{"compound": "rhombohedral CdCS3", "space_group": "No. 167", "method": "PBE", "volume per atom [A^3/atom]": 20.9}
{"compound": "Cs2TiCl6", "space_group": "Fm-3m", "system": "-0.8% biaxial strain in the (001) plane", "expt.": "unstrained Cs2TiCl6 (Fm-3m): volume = 29.64 Å³/atom (diffraction)", "method": "r2SCAN", "volume per atom [A^3/atom]": 30.2}
{"compound": "fcc Ca", "space_group": "Fm-3m", "expt.": "volume = 43.63 Å³/atom (299 K, diffraction)", "method": "PBEsol", "volume per atom [A^3/atom]": 40.6}
{"compound": "hcp hafnium metal", "expt.": "volume = 22.38 Å³/atom (diffraction)", "method": "CHGNet 0.3.0 (machine-learned potential)", "volume per atom [A^3/atom]": 22.4}